{"formula": "Pd4MnSc5", "sg": "P4/mmm, no. 123", "case": "magnetic ordering: ferromagnetic", "xc": "PBEsol", "remark": "doubtful", "maximum atom-resolved spin moment [Bohr magnetons]": 1.374}
{"formula": "TiTaHfCo6Si6", "sg": "Fmm2, no. 42", "xc": "r2SCAN+SOC", "calculated band gap E_g [eV]": 0.00}
{"formula": "TaPd3TeSe7", "sg": "Pm, no. 6", "case": "uniaxial strain ∥ [001]: +2.4%", "xc": "LDA", "density of states within about 0.4 eV of the Fermi energy [states/eV per atom]": 0.403}
{"formula": "HfSrBaS4", "sg": "Cmmm, no. 65", "case": "+1% isotropic strain within the (001) plane", "xc": "BLYP", "remark": "doubtful", "directionally averaged hole effective mass (harmonic mean) [mₑ]": 0.883}
{"formula": "HgPbF6", "sg": "P-3", "xc": "SevenNet-0 (machine-learned potential)", "elastic constant C44 [GPa]": 12.68, "VRH Poisson's ratio": 0.191, "longitudinal wave velocity of the polycrystalline aggregate [km s⁻¹]": 1.908, "speed of sound (shear waves, polycrystal) [km s⁻¹]": 1.179, "elastic Debye temperature θ_D [K]": 145.7}
{"formula": "POI3", "sg": "Pmn21, no. 31", "case": "+1.5% strain along [001], no Poisson relaxation", "xc": "r2SCAN+D3(BJ)", "calculated band gap E_g [eV]": 2.28}
{"formula": "CrVO4", "sg": "Cmmm", "xc": "r2SCAN", "remark": "doubtful", "density of states within about 0.2 eV of the Fermi energy [states/eV per atom]": 0.311, "near-E_F spin polarization [%]": 99.99, "maximum atom-resolved spin moment [Bohr magnetons]": 2.551, "experimental value": "CrVO4 (CrVO4 type, Cmcm): ordered moment = 2.1 μB (for Cr, neutron diffraction)"}
{"formula": "Bi2Na6SC4O16", "sg": "Fd-3, no. 203", "xc": "r2SCAN", "volume [A^3/atom]": 12.8}
{"formula": "K3Zn2F7", "sg": "I4/mmm", "xc": "G0W0+BSE", "lowest direct exciton binding energy [eV]": 1.719, "lowest bright exciton energy [eV]": 8.842, "onset energy of strong light absorption (abs. coeff. 10/μm) [eV]": 8.894, "589 nm reflectivity [%]": 3.397, "refractive index at a wavelength of 589 nm": 1.452, "refractive index at a wavelength of 193 nm": 1.554}
{"formula": "NdOI", "sg": "P4/nmm, no. 129", "xc": "PBEsol+SOC", "maximum atom-resolved spin moment [Bohr magnetons]": 2.837, "largest absolute orbital contribution to an atom's magnetic moment [Bohr magnetons]": 2.322}
{"formula": "Pb2CdMgO4", "sg": "Pmm2, no. 25", "case": "in the MgCdSn2O4 lattice", "xc": "TASK", "electron effective mass m* [mₑ]": 0.54}
{"formula": "Al3PtY4", "sg": "Pmm2, no. 25", "xc": "PBEsol", "volume [A^3/atom]": 23.3}
{"formula": "In4Se3", "sg": "R-3m, no. 166", "case": "in the Bi4Se3 lattice", "xc": "r2SCAN", "density of states within about 0.2 eV of the Fermi energy [states/eV per atom]": 0.323}
{"formula": "PtCo2Fe4Mn", "sg": "I4/mmm, no. 139", "xc": "r2SCAN", "min. optical phonon freq. at Γ (imag. as negative) [cm^-1]": 120.8}
{"formula": "La2P4O8BrCl", "sg": "I4/mmm", "xc": "M06-SX", "calculated direct band gap [eV]": 1.389}
{"formula": "W2ZrSe4Te2", "sg": "P3m1, no. 156", "xc": "r2SCAN+rVV10", "formation energy from the elements [eV per atom]": -0.58}
{"formula": "Cu3TeF8", "sg": "C222, no. 21", "xc": "r2SCAN", "density of states within about 0.4 eV of the Fermi energy [states/eV per atom]": 0.321, "near-E_F spin polarization [%]": -95.51, "maximum atom-resolved spin moment [Bohr magnetons]": 0.349}
{"formula": "HgMg3S3Se", "sg": "Amm2, no. 38", "xc": "PET-OMat-S (machine-learned potential)", "formation energy from the elements [eV per atom]": -1.05}
{"formula": "AlYO2S", "sg": "P4mm, no. 99", "case": "-2.4% isotropic strain within the (001) plane", "xc": "LDA", "calculated direct band gap [eV]": 3.330}
{"formula": "KGdS2", "sg": "R-3m, no. 166", "xc": "r2SCAN", "volume [A^3/atom]": 26.5, "experimental value": "volume = 26.20 Å³/atom (303 K, diffraction)"}
{"formula": "Zr3O", "sg": "P6322, no. 182", "case": "at a pressure of 5 GPa", "xc": "TM", "calculated band gap E_g [eV]": 0.00}
{"formula": "LaAgSeSO8", "sg": "P3m1", "xc": "TPSSh", "calculated direct band gap [eV]": 3.871}
{"formula": "Ni3PdCo", "sg": "Imm2, no. 44", "case": "uniaxial strain ∥ [001]: +1.2%", "xc": "EAM (force field)", "strain energy [meV/atom]": 0.543, "applied uniaxial stress (σ > 0 for tension) [GPa]": 1.198}
{"formula": "Nb6Ga2C", "sg": "I4/mmm", "xc": "r2SCAN", "density of states within about 0.2 eV of the Fermi energy [states/eV per atom]": 0.639}